Simulation summary

| compound | symmetry | case | method | remark | result | observed |
|---|---|---|---|---|---|---|
| orthorhombic LiInOTe | Pmm2, #25 | under biaxial strain of +1.6% in the (001) plane | PBEsol+D3 | - | DOS within ~0.2 eV of E$_{F}$ 0.225 states/eV per atom; Fermi-surface average of v$_{F}$ 4.265 10⁵ m/s | - |
| tetragonal SrRuO$_{3}$ | I4/mcm, #140 | +1.6% biaxial strain in (001), no Poisson relaxation | DFT-PBEsol | - | DOS within ~0.2 eV of E$_{F}$ 0.547 states/eV per atom; electron spin polarization in an energy window around E$_{F}$ -22.36 %; largest atomic spin magnetic moment 0.890 Bohr magnetons; strain energy 7.238 meV atom⁻¹; mean biaxial stress (tension positive) 6.106 GPa | SrRuO3 (Pnma): ordered moment = 1.4 μB (for Ru, at a low temperature, by neutron diffraction, on a powder) |
| hexagonal CoAg | P$\bar{6}$m2, #187 | - | optB88-vdW | - | DOS within ~0.2 eV of E$_{F}$ 1.054 states/eV per atom; Fermi-surface average of v$_{F}$ 3.175 10⁵ m/s; electron spin polarization in an energy window around E$_{F}$ -71.80 %; largest atomic spin magnetic moment 1.713 Bohr magnetons | - |
| hexagonal In$_{2}$NP | P$\bar{6}$m2, #187 | - | r²SCAN+D3(BJ) | doubtful | DOS within ~0.2 eV of E$_{F}$ 0.111 states/eV per atom | - |
| orthorhombic TiW | Cmmm, #65 | - | revPBE | - | DOS within ~0.2 eV of E$_{F}$ 1.401 states/eV per atom; Fermi-surface average of v$_{F}$ 3.958 10⁵ m/s | - |
| hexagonal CePtIn | P$\bar{6}$2m, #189 | under biaxial strain of +1% in the (0001) plane | DFT-PBE | - | DOS within ~0.2 eV of E$_{F}$ 1.366 states/eV per atom | - |
| hexagonal InN | P$\bar{6}$m2, #187 | - | rSCAN | - | DOS within ~0.2 eV of E$_{F}$ 0.105 states/eV per atom | - |
| MnNiO2 | I41/amd | - | PW91 | - | DOS within ~0.2 eV of E$_{F}$ 0.608 states/eV per atom; electron spin polarization in an energy window around E$_{F}$ 0.59 %; largest atomic spin magnetic moment 4.069 Bohr magnetons | - |